We ran PBEsol on rhombohedral Al5N3PAs (#160) and found that its electronic density of states near the Fermi level (within about 0.2 eV) is 0.171 states/eV per atom. We ran MACE-MPA-0 (machine-learned potential) on tetragonal TaPt2Ni (#139) (+1% uniaxial strain along [001]) and found that its atomic volume is 14.9 A^3/atom. We ran HSE06 on monoclinic Li2PbSnS2Se2 (#5) and found that its cell parameter a is 10.65 Å, its lattice parameter b is 6.838 Å, its unit-cell edge length c is 6.775 Å, its density is 4.827 g/cm^3 and its mean nearest-neighbor separation is 2.501 Å. We ran r2SCAN on orthorhombic NbMoIr2Co4 (#65) (remark: doubtful: it includes the strain energy of another functional's geometry) and found that its formation energy from the elements is -0.14 eV per atom. When monoclinic Pb2MgZnTe4 (#6) is calculated with r2SCAN, the atomic volume is 38.0 A^3/atom. When Zr2MnS4 (Fd-3m) (spins alternating (001) planes) is calculated with HSE06 (remark: doubtful: it includes the strain energy of another functional's geometry), the energy relative to the FM-initialized state is 13.21 meV per Mn atom. When hexagonal CdSnSSe (#186) is calculated with vdW-DF-cx (remark: doubtful), the electron effective mass is 0.48 mₑ. We ran evGW0@r2SCAN on tetragonal Rb3NbO4 (#121) (+1.5% biaxial strain in the (100) plane) and found that its calculated bandgap is 5.27 eV. When orthorhombic Sc2AgLi (#63) is calculated with OFR2 (remark: doubtful: it includes the strain energy of another functional's geometry), the formation energy from the elements is -0.06 eV per atom. When monoclinic PbAs (#12) is calculated with optPBE-vdW, the atomic volume is 31.9 A^3/atom. We ran r2SCAN on tetragonal La4Al2O (#139) (+3.6% shear strain between [110] and [001]) and found that its mean nearest-neighbor separation is 2.809 Å, its smallest first-neighbour distance of aluminum is 3.196 Å and its longest Al–X distance (X = first-shell neighbor) is 3.578 Å. When orthorhombic CaCu2SiSe3Te (#38) (Cm order with 41% unlike pairs) is calculated with B1WC (remark: doubtful: it includes the strain energy of another functional's geometry), the configurational energy relative to the ordered Cm structure containing 54% unlike pairs is 7.318 meV per atom. When FeSCl (C2/m) is calculated with rev-vdW-DF2, the average distance from the Fe site to its 8 nearest neighbors is 2.456 Å. We ran PBEsol on orthorhombic PdGeS (#29) (+1.5% biaxial strain in the (010) plane) and found that its median of the optical transition energies is 2.072 eV, its elastic strain energy is 6.062 meV per atom and its ⟨σ∥⟩ (tension positive) is 3.875 GPa. When tetragonal MnCuNi2Al4 (#123) is calculated with PBEsol, the total magnetic moment per atom is 0.30 μB per atom. When monoclinic Ag2HgGeSSe3 (#8) is calculated with PET-OMAD-S+D3(BJ) (machine-learned potential) (remark: without LO-TO splitting), the maximum zone-center phonon frequency (no LO-TO splitting) is 359 cm-1. When hexagonal GdH3 (gadolinium trihydride) (#194) (-1% biaxial strain in the (0001) plane) is calculated with mBEEF, the atomic volume is 10.0 A^3/atom. Measurements on unstrained GdH3 (P-3c1) find a volume of 10.13 Å³/atom (diffraction). When K2VBr6 (Fm-3m) (spins alternating (001) planes) is calculated with PBEsol, the density is 3.845 g/cm^3 and the mean nearest-neighbor separation is 2.715 Å. When orthorhombic Li2HgBr4 (#39) is calculated with HISS, the calculated bandgap is 3.74 eV. When tetragonal Pd4In3 (#139) is calculated with r2SCAN+rVV10 (remark: doubtful: it includes the strain energy of another functional's geometry), the formation energy from the elements is -0.45 eV per atom. We ran PBEsol on orthorhombic SrIn2O4 (strontium indate) (#40) (+1.5% biaxial strain in the (001) plane) and found that its atomic volume is 17.7 A^3/atom. In experiments on unstrained SrIn2O4 (Pnma), the volume is 13.10 Å³/atom (diffraction). We ran MACE-MPA-0 (machine-learned potential) on NiTa2O6 (P42/mnm) and found that its atomic volume is 11.7 A^3/atom. When it is measured, the volume is 11.33 Å³/atom (diffraction). We ran LDA on NiAs-type chromium monotelluride and found that its atomic volume is 19.2 A^3/atom. In experiments on it, the volume is 21.31 Å³/atom (diffraction). When tetragonal Fe5Co2Ge (#139) is calculated with SevenNet-0 (machine-learned potential), the atomic volume is 11.0 A^3/atom.